Simulation summary

crystal & symmetry & system & lab value & theory & remark & result \\
\hline
MgPt3Ga3 & R-3 & (0001)-oriented surface, 11.5 Å thick layer & - & r2SCAN meta-GGA & doubtful & near-Fermi-level density of states (DOS, window half-width ≈ 0.2 eV) 0.295 states/eV per atom \\
Li2BaCaP2 & P-3m1 & (11-20)-oriented surface, 8.8 Å thick layer & - & r2SCAN+SOC & - & valence band maximum below the vacuum level 3.3 eV \\
Fe3CoNi & P4mm & (110) surface, 5.2 Å film & - & HISS & - & near-Fermi-level density of states (DOS, window half-width ≈ 0.2 eV) 0.173 states/eV per atom; spin polarization near EF 21.67 %; max. atomic spin moment ms 3.383 μ_B \\
Fe2AlB2 & P4/mbm & (101)-oriented surface, 8.8 Å thick layer & bulk Fe2AlB2 (Cmmm): band gap = 0 eV (metallic, no gap) & HISS & - & computed E_gap 0.0 eV \\
Zr4CN3 & P4/mmm & (110)-oriented surface, 4.6 Å thick layer & - & HSEsol & doubtful: it includes the strain energy of another functional's geometry & surface energy σ 1.9 J/m² \\
In4PAsSb2 & P3m1 & Se_As, substituted fraction x = 1/4 & - & DFT (PBEsol) & - & substitution energy -0.1 eV \\
La2Bi2O4I3Br & I4mm & - & - & vdW-DF-C09 & - & directionally averaged hole effective mass (harmonic mean) 1.262 m0 \\
La3Zn2 & I4/mmm & - & - & CHGNet 0.3.0 (machine-learned potential) & - & average volume per atom 29 A^3/atom \\
CaSnTeO6 & P312 & - & - & r2SCAN meta-GGA & - & directionally averaged hole effective mass (harmonic mean) 3.552 m0 \\
Sr2Sc2Ag2Te3Se3 & Amm2 & - & - & r2SCAN+rVV10 & - & conduction-band effective mass 0.72 m0 \\
Hf3NbAl8 & R3m & neutral Al vacancy (site 2 of 4), 48-atom cell & - & r2SCAN+SOC & - & near-Fermi-level density of states (DOS, window half-width ≈ 0.4 eV) 0.329 states/eV per atom \\
Ga6Te5Se & Cm & sheet, 1 layer & - & HSEsol & doubtful & EA 3.4 eV \\
Cs2PdTeO6 & P-3m1 & neutral Cs vacancy, 30-atom cell & - & r2SCAN meta-GGA & - & mean outward displacement of first-shell atoms from the defect site 0.035 angstrom; greatest distance moved by any host atom 0.170 angstrom \\
Ba6PtS5 & C2/m & (010)-oriented surface, 13.4 Å thick layer & - & DFT (PBEsol) & - & valence band maximum below the vacuum level 4.0 eV \\
Mn5Si3-type Ti5Si3 & - & Cd_Ti (15-fold site), substituted fraction x = 1/20 & - & r2SCAN meta-GGA & - & substitution energy 2.0 eV \\
MgZrNi2 & Fm-3m & - & - & DFT-LDA & - & near-Fermi-level density of states (DOS, window half-width ≈ 0.2 eV) 0.706 states/eV per atom; average vF 4.566 10⁵ m/s \\
InAlN2 & P3m1 & neutral N vacancy (next to 3 Al and 1 In), 36-atom cell & - & DD-r2SCANH & doubtful & total spin magnetic moment of the cell 0.000 μ_B; max. atomic spin moment ms 0.000 μ_B \\
CaNi4O8 & R-3m & Cl_O (site 1 of 2), substituted fraction x = 1/16 & - & r2SCAN meta-GGA & - & computed electronic gap between occupied and empty levels 0.000 eV \\
KSrBr3 & Cmcm & (110)-oriented surface, 12.6 Å thick layer & - & DFT (PBEsol) & - & EA 2.5 eV \\
Ca2LaTaO6 & R-3 & La_Ca^{0}, 30-atom supercell & - & r2SCAN meta-GGA & - & total spin magnetic moment of the cell 1 μ_B; max. atomic spin moment ms 0.372 μ_B \\
MgScAu2 & - & (110) film, about 9 Å thick, with Ag for the outermost Au & - & DFT (PBEsol) & - & work function 3.8 eV \\
Ca2NiZn7 & C222 & Au_Zn (site 2 of 5), substituted fraction x = 1/21 & - & HSE06 hybrid DFT & doubtful & near-Fermi-level density of states (DOS, window half-width ≈ 0.4 eV) 0.356 states/eV per atom \\
Ta2Nb3VC3 & P3m1 & - & - & M06-SX & - & near-Fermi-level density of states (DOS, window half-width ≈ 0.4 eV) 0.221 states/eV per atom \\
La2SnI2 & P-3m1 & - & - & rVV10 & without LO-TO splitting & highest phonon wavenumber at q = 0 (without LO–TO splitting) 145 cm-1 \\